LAK gives Hg₃Zn₃S₅Se in P3m1 (+2% (0001) biaxial strain, out-of-plane dimension fixed) a computed band gap of 0.32 eV.
revPBE predicts that a freestanding sheet of In₃TeSeS has a computed band gap of 1.53 eV.
In the lab, Ba2BiTaO6 (R-3) shows a band gap of 3.2 eV (film, 40 nm, optical absorption). DFT (PBE) gives Ba₂BiTaO₆ in R-3 (+1.6% (10-10) biaxial strain) (remark: doubtful: the cells may differ in a second way, such as a distortion that only some of them made, so their differences needn't come from the stated change) a computed band gap of 2.38 eV.
DFT (PBE) gives Pb₃Si₄C₅Ge₂ in Cm (constrained to the Sn₃Si₄C₅Ge₂ lattice) a computed band gap of 0.00 eV.